Computed values

| Compound | Symmetry | System | Method | Remark | Result | measured |
|---|---|---|---|---|---|---|
| TiHfPbSrO₆ | #82 | - | GGA-PBE | - | volume 13.1 Å³ per atom | - |
| SrAu2Se4 | I41/a | neutral Au vacancy, 28-atom cell, from the pure elements | PET-OMat-S (machine-learned potential) | - | formation energy 1.51 eV | - |
| Sb₄Se₃Te₃ | #10 | - | PBE+D3 | - | theoretical band gap 0.00 eV | Sb2Se1.5Te1.5 (alloy): optical gap 0.09 eV (optical properties) |
| Sn3GeI8 | R-3m | - | DFT-LDA | - | mean electron effective mass 0.28 electron masses | - |
| Ga₆In₂P₆SbAs | #1 | - | GFN1-xTB (tight binding) | - | longitudinal speed of sound in a polycrystal 4.993 km/s; transverse speed of sound in a polycrystal 2.661 km/s; elastic Debye temperature 307.5 K | - |
| Ga₃As₂Sb | #44 | (010) slab, 18.6 Å film | GGA-PBE | doubtful: it includes the strain energy of another functional's geometry | surface energy 0.56 J/m² | - |
| SnMn₃ | - | thin film exposing the (0001) face, about 8 Å thick, with Ni for the outermost Mn | GGA-PBEsol | - | mean distance to the nearest neighbour 2.517 Å; height between the outermost atoms 6.883 Å; distance from a replaced site to the nearest atom of the rest of the film 2.471 Å | - |
| A-type yttria | #164 | (0001) slab, 17.7 Å film | GGA-PBE | - | electron affinity 2.14 eV | Y2O3 (Ia-3): electron affinity 1.84 eV |
| bcc potassium metal | - | - | WC | doubtful: the pseudopotential, basis or grid may have caused an error | density of states within about 0.4 eV of the Fermi level 0.691 states/eV per atom | - |
| InGaSe2 | P-3m1 | - | HSE06@PBE | - | theoretical band gap 1.08 eV | - |
| Sb₆SSe₄Te₄ | #8 | 2D sheet, 2 layers | DFT-LDA | - | mean electron effective mass 0.10 electron masses | - |
| HfSiC2 | R3m | (11-20) surface, 8.3 Å film | GGA-PBE | - | surface energy 1.46 J/m² | - |
| Al₃PAsSb | #156 | neutral arsenic-on-phosphorus antisite (As_P), 24-atom cell, from the pure elements | MACE-MPA-0 (machine-learned potential) | - | formation energy 0.09 eV | - |
| Si₃GeC₂ | #8 | - | GGA-PBEsol | - | volume 13.3 Å³ per atom | - |
| TaNO | #12 | - | MACE-MPA-0 (machine-learned potential) | - | formation energy -2.04 eV per atom | - |
| WTiN2 | P-3m1 | - | GGA-PBE | - | density of states within about 0.2 eV of the Fermi level 0.223 states/eV per atom; mean Fermi velocity 4.125 10⁵ m/s | - |
| zinc orthotellurate (Zn₃TeO₆) | #146 | - | GGA-PBEsol | - | theoretical gap between filled and empty levels 1.227 eV | - |
| NbVS₄ | #65 | - | SevenNet-0 (machine-learned potential) | - | volume 19.2 Å³ per atom | - |
| Cd₃Pb₃SeS₂Te₃ | #8 | - | SevenNet-0 (machine-learned potential) | - | shear modulus (Hill average) 14.54 GPa; Young's modulus (Hill average) 39.32 GPa; highest zone-centre vibration of the computed cell 172.4 cm⁻¹; energy of mixing from PbCdSeTe and PbCdSTe in the R3m structure 0.452 meV/atom; Poisson's ratio (Hill average) 0.352; longitudinal speed of sound in a polycrystal 2.947 km/s | - |
| Zn₄HgS₅ | #160 | - | GGA-PBEsol | - | volume 20.3 Å³ per atom | - |
| Zr₃Hf | #194 | (0001) slab, 5.1 Å film | GGA-PBEsol | - | surface energy 1.71 J/m² | - |
| Ni₂MgO₄ | #88 | - | rSCAN | - | volume 9.8 Å³ per atom | - |
| SnPbSe₂Te | #160 | 2D sheet, 1 layer | optB86b-vdW | doubtful: it includes the strain energy of another functional's geometry | formation energy -0.19 eV per atom | - |
| AlInSb₂ | #115 | neutral antimony-site vacancy (V_Sb), 32-atom cell, from the pure elements | GGA-PBEsol | doubtful | formation energy 2.63 eV | - |
| hafnium titanate (HfTiO₄) | #119 | bismuth replacing titanium (Bi_Ti), 1 in 5 | WC | - | net spin moment of the cell 1 μB; largest spin moment on one atom 0.156 μB | - |
| α-PbO2-type germania | - | - | HSE06@PBE | - | theoretical smallest direct gap 3.754 eV | GeO2 (rutile, P42/mnm): band gap 4.6 eV (single crystal, spectroscopic ellipsometry) |
| vacancy-ordered double perovskite Cs2PtBr6 | Fm-3m | (110) surface, 11.3 Å film | GGA-PBEsol | - | electron affinity 5.02 eV | - |
| Al₃CuHf₂ | #166 | silicon replacing aluminum (Si_Al), 1 in 12 | DFT-LDA | - | density of states within about 0.4 eV of the Fermi level 0.637 states/eV per atom | - |
| CdI2-type tin(IV) selenide | - | - | PBE+D3(BJ) | doubtful | lattice constant c 5.963 Å | a = 3.81, c = 6.14 Å (single crystal) |
| Al₃Cu | #221 | (111) slab, 11.2 Å film | GGA-PBEsol | - | work function 4.01 eV | - |
| wurtzite cadmium selenide | #186 | - | Stillinger-Weber (force field) | - | volume 27.7 Å³ per atom | volume 28.05 Å³/atom (diffraction) |
| millerite (NiS) | R3m | (11-20) surface, 4.7 Å film | GGA-PBEsol | - | work function 5.16 eV | - |